When Ga4AlN2As3 [R3m, No. 160] is calculated with r2SCAN+rVV10, the DOS within ~0.2 eV of EF is 0.059 states/eV per atom.

We ran PET-MAD-S 1.6 (machine-learned potential) on ordered Ga0.5Al0.5Se [I4/mcm, No. 140] (biaxial ε∥ = +1%, (001) plane) and found that its ΔE vs. the undeformed cell is 0.843 meV atom⁻¹ and its average in-plane stress (σxx + σyy)/2 (tensile > 0) is 0.552 GPa.

When LaPd5Al4 [P4/mmm, No. 123] is calculated with r2SCAN+SOC, the volume is 15.9 Å3/atom.

We ran B1WC on In5As3S3 [Pmm2, No. 25] and found that its theoretical band-gap energy is 1.08 eV.

We ran r2SCAN+D3(BJ) on C12H12N2Te2 [P-1, No. 2] (at a pressure of 2 GPa) and found that its a is 6.476 Å, its lattice parameter b is 7.111 Å, its cell length c is 7.395 Å, its calculated density is 2.604 g cm⁻³, its ⟨dNN⟩ is 1.215 Å and its distance from carbon to the closest atom in its first coordination shell is 1.079 Å.

When CdSn4Te5 [I4/mmm, No. 139] is calculated with DFT-HSE06, the theoretical band-gap energy is 0.00 eV.

We ran DFT-r2SCAN on Sr2CrNbO6 [C2/m, No. 12] (FM) and found that its electron band mass is 0.61 mₑ.

When GeV2C2Sn [I-4m2] is calculated with DFT-PBEsol, the DOS within ~0.2 eV of EF is 0.735 states/eV per atom, the electron spin polarization in an energy window around EF is 61.15 % and the highest spin magnetic moment among all atomic sites is 1.157 μ_B.

As measured, Cd0.8Zn0.2O (alloy, Fm-3m) has an optical gap of 2.52 eV (film, Optical gap). We ran SCAN on ordered Cd0.8Zn0.2O [I4, No. 79] (remark: doubtful: the gap is so narrow that the bands may be crossed or inverted) and found that its theoretical min. direct gap is 1.187 eV.

We ran DFT-PBEsol on Ta2AlC MAX phase [P6_3/mmc, No. 194] (at a pressure of 10 GPa) and found that its volume is 13.5 Å3/atom.

We ran DFT-HSE06 on Ca4CdSn2 [R-3m, No. 166] and found that its DOS within ~0.2 eV of EF is 0.119 states/eV per atom.

We ran r2SCAN+D3(BJ) on PtV2Se6 [C2/m, No. 12] (FM) and found that its heat of formation is -0.68 eV/atom.

When CaRhC [P4_2/mmc, No. 131] is calculated with DFT-r2SCAN, the RI at 193 nm is 1.482 and the k (193 nm) is 0.994.

When Mn2V2O7 (manganese pyrovanadate) [C2/c, No. 15] is calculated with PET-OMat-S (machine-learned potential), the Hill-averaged shear modulus GH is 26.68 GPa, the Hill-averaged Young's modulus is 69.51 GPa, the Poisson's ratio from the Hill-averaged bulk and shear moduli is 0.303, the isotropic aggregate VP is 5.369 km s⁻¹, the S-wave velocity of the polycrystalline material is 2.855 km s⁻¹ and the Debye temperature ΘD from the average sound velocity is 385.7 K.

When Ga3Al5PAs7 [Pm] (-0.8% uniaxial strain along [001]) is calculated with PET-OMAD-S (machine-learned potential), the ΔE vs. the undeformed cell is 0.494 meV atom⁻¹ and the applied uniaxial stress (σ > 0 for tension) is -0.894 GPa.

We ran DFT (LDA) on Hf3Ga2 [P4/mbm, No. 127] and found that its DOS within ~0.2 eV of EF is 1.059 states/eV per atom.

When AgCu2AsSe4 [I-42m] is calculated with DFT-r2SCAN, the incompressibility is 63 GPa.

We ran SCAN+rVV10 on ScIrCoGe [F-43m, No. 216] (at a pressure of 5 GPa) and found that its DOS within ~0.2 eV of EF is 0.281 states/eV per atom, its mean Fermi speed is 5.351 10⁵ m/s, its electron spin polarization in an energy window around EF is 79.14 % and its highest spin magnetic moment among all atomic sites is 1.345 μ_B.

When Pb3SiC [Cm, No. 8] is calculated with DFT-r2SCAN, the theoretical band-gap energy is 0.00 eV.

Experiment gives unstrained BaTiO3 (P4mm) an electronic permittivity of 5.8 (from n squared). Experiment gives unstrained BaTiO3 (cubic, Pm-3m) a refractive index of 2.42 (paraelectric phase at the Curie point). When cubic perovskite barium titanate (sheared by +1.5% between the [001] and [110] axes) is calculated with DFT-PBEsol, the frequency of the lowest Γ-point optical mode (negative values denote imaginary frequencies) is -180.7 1/cm, the mean clamped-ion dielectric constant is 6.769 and the static refractive index n(0) averaged over directions is 2.602.

When CsSiH [P2_1/m, No. 11] is calculated with DFT-PBEsol, the frequency of the lowest Γ-point optical mode (negative values denote imaginary frequencies) is 51.57 1/cm.

In experiments on C14H8Fe2N6O4S4 (P-1) at ambient pressure, the volume is 12.81 Å³/atom (273 K, diffraction). When C14H8Fe2N6O4S4 [P-1, No. 2] (at a pressure of 8 GPa) is calculated with rVV10, the volume is 9.8 Å3/atom.

We ran r2SCANh on In2Al2P3Sb [Cm, No. 8] (with the lattice vectors of Ga2Al2P3Sb) and found that its theoretical min. direct gap is 1.292 eV.

When Ca2Ni3 [P-3m1, No. 164] is calculated with MS-B86bl, the DOS within ~0.2 eV of EF is 0.832 states/eV per atom.